First-principles data

When Ni (Fm-3m) is measured, the ordered moment is 0.6 μB (fcc, for Ni, 0 K, neutron diffraction).
Q: What does GGA-PBE give for face-centered cubic Ni?
A: The near-Fermi-level density of states (DOS, window half-width ≈ 0.2 eV) is 1.586 states/eV per atom, the mean carrier speed at the Fermi energy is 2.943 10⁵ m/s, the spin polarisation of the electronic states near the Fermi level is -78.59 % and the maximum site-projected spin moment is 0.664 μ_B.

Q: What does GGA-PBEsol give for Ca6N2PSb (P4/mmm)?
A: The orientationally averaged effective hole mass (harmonic average) is 0.179 m₀.

Task: estimate the GGA-PBE result for CsCl-type CsAu (Pm-3m) (at 2 GPa).
Answer: electron band mass 0.23 m₀

Task: estimate the PBE0 result for ScGaN2 (R-3m).
Answer: calculated Eg 2.64 eV

Q: What does MACE-MPA-0+D3(BJ) (machine-learned potential) give for Mg2GaAl3O8 (Cm) (uniaxial [010] strain of +1.2%)?
A: The mean atomic volume is 10.2 Å³/atom.

Q: What does LDA give for δ-Pd2Al3 (remark: doubtful: it includes the strain energy of another functional's geometry)?
A: The formation energy per atom is -0.81 eV atom⁻¹.

As measured, GeTe (R3m) has a shear modulus of 20 GPa (resonant ultrasound spectroscopy at room temperature) and a Young's modulus of 50.9 GPa (resonant ultrasound spectroscopy at room temperature).
Q: What does r2SCAN+rVV10 give for γ-GeTe (Pnma)?
A: The Hill-averaged shear modulus GH is 28.83 GPa and the VRH Young's modulus is 62.58 GPa.

In the lab, unstrained InP (sphalerite, F-43m) shows a band gap of 1.35 eV (at Γ).
Task: estimate the GGA-PBEsol result for zinc-blende InP (uniaxial [111] strain of +2%, laterally clamped).
Answer: calculated Eg 0.41 eV

Task: estimate the GGA-PBEsol result for PtPdSi2 (P21/m) ((010) plane strained biaxially by -2%).
Answer: distance from palladium to the furthest atom in its first coordination sphere 2.854 Å and strain component in the direction normal to (010) 2.477 %

In the lab, FeCl2 (R-3m) shows a volume of 21.91 Å³/atom (diffraction).
Task: estimate the rev-vdW-DF2 result for FeCl2 (C2/m) (remark: not the ground state).
Answer: mean atomic volume 20.6 Å³/atom

Task: estimate the GLLB-SC result for RuSe2 (Pnnm).
Answer: calculated direct band gap 1.733 eV

Task: estimate the r2SCAN+rVV10 result for a nanosheet of V2S3Se (+4% equibiaxial in-plane strain).
Answer: calculated Eg 0.15 eV

Q: What does GGA-PBE give for TaNb2N3 (P-3m1)?
A: The a is 3.126 Å, the c-axis lattice parameter is 7.619 Å, the crystal density is 10.53 g cm⁻³ and the average nearest-neighbor distance ⟨dNN⟩ is 2.199 Å.

Q: What does PW91 give for NiPtAg2Au4 (P4/mmm)?
A: The near-Fermi-level density of states (DOS, window half-width ≈ 0.4 eV) is 0.493 states/eV per atom.

Task: estimate the PET-MAD-S 1.6 (machine-learned potential) result for Ca3PSb (Pmm2) ((010) plane strained biaxially by -1.5%).
Answer: wavenumber of the lowest-lying optical phonon at the Brillouin zone centre (negative if imaginary) 77.84 cm^-1

Task: estimate the GGA-PBEsol result for Ag2PbAsI (P3m1) ((0001)-plane biaxial strain: +1.5%, cell clamped out of plane).
Answer: calculated direct band gap 0.493 eV

Task: estimate the PET-OMAD-S (machine-learned potential) result for GeSi9 (R3m) (-1.5% biaxial strain in the (0001) plane).
Answer: total energy per atom referenced to zero strain 5.493 meV per atom and mean in-plane normal stress in the tension-positive convention -2.952 GPa

Task: estimate the LDA result for Cd3ZnS3Se (Imm2).
Answer: calculated Eg 0.86 eV

Q: What does HSEsol give for wurtzite SiGe (P63mc)?
A: The calculated direct band gap is 1.069 eV.

In experiments on TeO2 (P43212), the volume is 14.66 Å³/atom (diffraction).
Task: estimate the PET-OMAD-S (machine-learned potential) result for paratellurite (TeO2).
Answer: mean atomic volume 14.5 Å³/atom

Task: estimate the GGA-PBE result for TiBrCl (P4/nmm).
Answer: a 4.581 Å, c-axis lattice parameter 6.456 Å, crystal density 4.002 g cm⁻³ and average nearest-neighbor distance ⟨dNN⟩ 2.790 Å

Task: estimate the vdW-DF-cx result for MnCo3PtNi3 (P-4m2).
Answer: mean atomic volume 11.2 Å³/atom

Q: What does GGA-PBEsol give for Al6Sb5As (Pm) (uniaxial [100] strain of +3%, laterally clamped)?
A: The orientationally averaged effective hole mass (harmonic average) is 0.157 m₀, the total energy per atom referenced to zero strain is 7.814 meV per atom and the uniaxial tensile stress (negative in compression) is 2.906 GPa.

Task: estimate the GGA-PBE result for Mg3ZnO4 (C2/m) ((001) plane strained biaxially by +0.5%).
Answer: mean atomic volume 9.8 Å³/atom

Q: What does rev-vdW-DF2 give for WMoSe2Te2 (Cm) (uniaxial [010] strain of +2.4%, laterally clamped)?
A: The average nearest-neighbor distance ⟨dNN⟩ is 2.607 Å, the shortest Mo–neighbor distance in the first coordination shell is 2.541 Å and the distance from molybdenum to the furthest atom in its first coordination sphere is 2.741 Å.

Task: estimate the SevenNet-l3i5 (machine-learned potential) result for PbSrRu2O6 (Imm2).
Answer: wavenumber of the lowest-lying optical phonon at the Brillouin zone centre (negative if imaginary) 71.91 cm^-1

Measurements on Sb (amorphous) find a band gap of 0.1 eV.
Q: What does rev-vdW-DF2 give for rhombohedral Sb (R-3m) (started as R-3m)?
A: The calculated Eg is 0.00 eV.

Task: estimate the AM05 result for TiNbN2 (C2/m) (uniaxial [010] strain of +0.75%).
Answer: near-Fermi-level density of states (DOS, window half-width ≈ 0.2 eV) 0.403 states/eV per atom, total energy per atom referenced to zero strain 0.655 meV per atom and uniaxial tensile stress (negative in compression) 2.942 GPa

Q: What does optB88-vdW give for GaAl5As6 (Cm)?
A: The orientationally averaged effective hole mass (harmonic average) is 0.215 m₀.

Task: estimate the r²SCAN result for Pb6S3SeTe2 (C2/m) (uniaxial [100] strain of +1.6%).
Answer: calculated direct band gap 0.858 eV

Task: estimate the SevenNet-0 (machine-learned potential) result for LuFe2Pb2 (I4/mmm) (remark: doubtful: it relaxed to a cell whose proportions differ from the given one's by over 8%).
Answer: Hill-averaged shear modulus GH 24.93 GPa, VRH Young's modulus 66.90 GPa, c11 88.89 GPa, c12 63.51 GPa, c13 50.99 GPa and c33 128.5 GPa

Q: What does LDA give for Sm2YCdZn4 (R-3m) (uniaxial [0001] strain of -3%)?
A: The average lateral strain is 0.590 %.